Simulation summary

ordered Ba0.8Ca0.2O [I4/m] by SevenNet-l3i5 (machine-learned potential) -> volume 21 Å^3/atom
InRhMn2 [F-43m] by DFT-PBEsol (remark: not the ground state) -> volume 15 Å^3/atom
ZnPt2ScSr [F222] by DFT-PBEsol -> volume 21 Å^3/atom
Zn2HgMgTe4 [I-4] by DFT-r2SCAN -> volume 31 Å^3/atom
A15 AuV3 by BLYP -> volume 15 Å^3/atom [experimental value: AuV3 (Pm-3m): volume 15.57 Å³/atom (diffraction)]
Nb2Ta2V [C2/m] by r²SCAN+SOC -> volume 17 Å^3/atom
HgCdSeTe [R3m], biaxially strained by +3% in the (0001) plane by DFT (LDA) -> volume 32 Å^3/atom
Zn6Se5O [Pm] by SOGGA -> volume 20 Å^3/atom
BeBaSi [Pnma] by DFT (LDA) -> volume 24 Å^3/atom
Co2FeAl [Fm-3m], -3.6% uniaxial strain along [001] by DFT (LDA) -> volume 11 Å^3/atom
NbTl2FrS4 [I-42m] by PET-MAD-S 1.6+D3(BJ) (machine-learned potential) -> volume 31 Å^3/atom
rock-salt CaSe [Fm-3m] by optB88-vdW -> volume 26 Å^3/atom
Ga5PAsSb3 [R3m], ε_[11-20] = +1.5%, uniaxial by PET-OMat-S (machine-learned potential) -> volume 27 Å^3/atom
MgSnO3 [Cmcm] by DFT-PBEsol -> volume 11 Å^3/atom
GaNaSiO4 [I-4] by DFT-PBEsol -> volume 14 Å^3/atom
CuAg2AsO4 [P1] by DFT-r2SCAN -> volume 13 Å^3/atom
Zn3Cd2S3Se2 [R3m] by r²SCAN+rVV10+SOC -> volume 23 Å^3/atom
GaV5 [Cmmm] by r²SCAN+rVV10 -> volume 13 Å^3/atom
MgCa3PAsI2 [Pm] by DFT-HSE06 -> volume 30 Å^3/atom
AlCoSb [F-43m] by DFT-PBEsol -> volume 16 Å^3/atom
H3SBr [R3m], -1.5% uniaxial strain along [1-100] by PBEsol+D4 -> volume 14 Å^3/atom
Y2ZnAl [Amm2] by DFT-r2SCAN -> volume 24 Å^3/atom
K3RbMg4Bi4 [I4mm] by PBEsol0 -> volume 33 Å^3/atom
La3NiO [Pm-3m] by HSE12s -> volume 24 Å^3/atom